Simulation summary

- orthorhombic Sr$_{2}$SbO$_{2}$(PO$_{4}$) in Cmc2$_{1}$, orthorhombic: G0W0 from r²SCAN calculated G₀W₀ quasiparticle band gap 5.04 eV
- orthorhombic TlHo$_{2}$(AsO$_{4}$)$_{3}$ in Fddd, orthorhombic: G0W0 from r²SCAN (remark: 4f levels left out) calculated G₀W₀ quasiparticle band gap 4.88 eV
- rhombohedral Tm(HCO$_{2}$)$_{3}$ in R3m, rhombohedral: G0W0 from r²SCAN (remark: 4f levels left out) calculated G₀W₀ quasiparticle band gap 7.48 eV
- tetragonal AlP (aluminum phosphide) in P4/nmm, tetragonal: G0W0 from r²SCAN calculated G₀W₀ quasiparticle band gap 1.64 eV [experimental value: AlP (F-43m): band gap = 2.45 eV (300 K, indirect absorption edge)]